First-principles data

- Ge2Si4C (Cm): LDA a 12.13 Å, unit-cell parameter b 3.631 Å, unit cell dimension c 10.91 Å, angle between the a and c axes of the conventional cell 95.45 deg
- SrAl2Si2 (No. 164), (11-20) facet, 8.4 Å thick film: PBE+D4 ionisation energy 3.6 eV
- Cu2GaAlO4 (P-3m1), (10-10) surface, 7.6 Å film: r2SCAN electron affinity χ 3.8 eV
- Mn3Sn, (0001) thin film, thickness ~8 Å, Ni replacing the outermost Mn atoms: vdW-DF-C09 mean density of states in a window of roughly ±0.2 eV centred on E_F 0.882 states/eV per atom, spin polarisation near the Fermi level -12.32 %, highest spin moment of any atom 2.591 μB
- AgCu2Sn (No. 63): r2SCAN (remark: doubtful) mean density of states in a window of roughly ±0.2 eV centred on E_F 0.269 states/eV per atom
- Ga2NAs (No. 156), (11-20) facet, 7.3 Å thick film: PBE+D3(BJ) electron affinity χ 4.4 eV
- Hf2CN (No. 164): PBEsol mean density of states in a window of roughly ±0.4 eV centred on E_F 0.299 states/eV per atom
- YLuSi2O7 (No. 5), neutral silicon vacancy, periodic cell with 33 atoms: PBEsol total spin magnetic moment of the cell 4 μB, highest spin moment of any atom 0.868 μB
- Tl2O (thallium(I) oxide) (No. 166): r2SCAN+rVV10 computed VBM–CBM gap 0.8 eV
- ordered Al0.75Ga0.25Te (No. 121): PET-OMAD-S (machine-learned potential) average volume per atom 26 Å3/atom
- face-centered cubic palladium, (111) facet, 4.5 Å thick film: PBE mean density of states in a window of roughly ±0.2 eV centred on E_F 2.340 states/eV per atom
- ordered ZnS0.25Se0.25Te0.5 (No. 38), neutral zinc vacancy (next to 2 S and 2 Te), periodic cell with 32 atoms: PBE average outward breathing displacement of the defect's nearest neighbours -0.040 Å, maximum host-atom displacement Δr_max 0.211 Å
- B1 barium oxide, (110) facet, 5.9 Å thick film: PBEsol average nearest-neighbor distance 2.664 Å, slab thickness between the outermost nuclei 3.719 Å, shortest interatomic contact 2.629 Å
- ordered Ta0.5Nb0.5SeTe (No. 187), neutral tellurium vacancy, 24-atom supercell, referenced to the pure elements: PBE+D3(BJ) formation energy E_f 2.2 eV
- tetragonal thallium indium diselenide: r2SCAN average volume per atom 29 Å3/atom [measured: volume = 27.90 Å³/atom (diffraction)]
- WCoSi (No. 62), (100) facet, 9.0 Å thick film: PW91 (remark: doubtful: it includes the strain energy of another functional's geometry) γ_surf 3.1 J m⁻²
- CaZn2Sb2 (P-3m1), (11-20) surface, 9.0 Å film: PBEsol ionisation energy 4.0 eV
- SnPtSe4 (P-3m1), P substituting for Se (next to 3 Pt), 6.25% P: PBE+D3(BJ) a 3.818 Å, unit cell dimension c 10.48 Å, average of the 3 shortest interatomic distances from the doping site 2.401 Å, per-atom volume change ΔV/V_0 -2.163 %
- ScGa2AlN4 (P-42m): HSE06 computed largest gap near E_F 3.884 eV, computed energy separation between the highest filled and lowest empty states 3.884 eV
- Cu2SeTe (Pmm2), In substituting for Cu (8-fold site), 1 in 16: MACE-MPA-0 (machine-learned potential) (remark: doubtful: it includes the strain energy of another functional's geometry) energy of substitution -0.5 eV
- As2Se3 (P21/c), sheet, 3 layers: PBE+D3(BJ) hole effective mass (harmonic mean over directions) 0.364 m_e
- FeCo3 (No. 123), (110) facet, 7.1 Å thick film: MEAM (force field) γ_surf 2.2 J m⁻²
- ordered ZnS0.2Se0.4Te0.4 (No. 160): SevenNet-0+D3(BJ) (machine-learned potential) bulk modulus B 61 GPa
- TiMoSi2 (P21/m), (010) surface, 6.0 Å film: PBEsol γ_surf 2.2 J m⁻²
- La3In, (111) thin film, thickness ~9 Å, Sn replacing the outermost In atoms: HSE06 computed VBM–CBM gap 0.0 eV
- TiTe2 (titanium ditelluride) (No. 160), freestanding sheet, 1 layer thick: rev-vdW-DF2 electron affinity χ 5.3 eV
- ordered In0.5Ga0.5As0.75Sb0.25 (No. 6), zinc substituting for indium (next to 3 As and 1 Sb), 1 out of 8: PBE+D4 (remark: doubtful) energy of substitution 0.1 eV
- AlGaB2P4 (P3m1): PBEsol a 3.488 Å, unit cell dimension c 11.90 Å
- FeB4 (Pnnm), (010) surface, 7.9 Å film: PBEsol average nearest-neighbor distance 1.741 Å, slab thickness between the outermost nuclei 7.320 Å, shortest interatomic contact 1.628 Å
- IrNiSi2 (No. 26), (010) facet, 17.9 Å thick film: LDA (remark: doubtful: it includes the strain energy of another functional's geometry) γ_surf 3.2 J m⁻²
- CaMnSi (No. 129), (100) facet, 9.8 Å thick film: PBE+D2 work function φ 3.4 eV
- W2MoGe2Si4 (Fmm2), (100) surface, 4.6 Å film: r2SCAN+SOC (remark: doubtful: it includes the strain energy of another functional's geometry) γ_surf 2.0 J m⁻²